First-principles data

Experimentally, MoB (I41/amd) has a volume of 10.23 Å³/atom (diffraction). We ran HSEsol on β-molybdenum monoboride (Cmcm) and found that its volume is 10.0 A^3/atom.

We ran PET-MAD-S 1.6 (machine-learned potential) on Se4 Sn1 Ti1 (P222_1) and found that its volume is 30.6 A^3/atom.

We ran MACE-MPA-0+D3(BJ) (machine-learned potential) on ZrRhBi (F-43m) (-1% biaxial strain in the (001) plane) and found that its volume is 21.4 A^3/atom.

We ran r2SCAN on B4 Nb2 Sc1 (Immm) and found that its volume is 10.7 A^3/atom.

When Cd1 Hf1 N2 (R-3m) (+1.6% biaxial strain in the (0001) plane, other dimensions held) is calculated with SCAN+rVV10, the strain energy is 9.511 meV per atom and the average in-plane normal stress (+ tensile, − compressive) is 8.178 GPa.

As measured, unstrained Ni1 Pt1 (disordered, Fm-3m) has a saturation moment per atom of 0.25 μB (disordered, vibrating sample magnetometer). When Ni1 Pt1 (R-3m) (+2.25% biaxial strain in the (10-10) plane) is calculated with LDA, the magnetization M is 0.49 μB/atom.

When Mg1 O3 Zn2 (I4/mmm) (-0.8% biaxial strain in the (001) plane) is calculated with r2SCAN, the volume is 9.5 A^3/atom.

When LaIn2BiTe4 (P2/m) (+1.2% biaxial strain in the (001) plane) is calculated with PBEsol, the strain energy is 1.082 meV per atom and the average in-plane normal stress (+ tensile, − compressive) is 0.439 GPa.